Ga4PAs3 [P-4m2] / HSE06 / calculated smallest direct gap: 1.716 eV; vs expt.: Ga4PAs3 (alloy, F-43m): band gap 1.72 eV (film, photoluminescence)
tetragonal Li<sub>2</sub>GaAlO<sub>4</sub> [I-4, #82] / r²SCAN0 / calculated smallest direct gap: 7.148 eV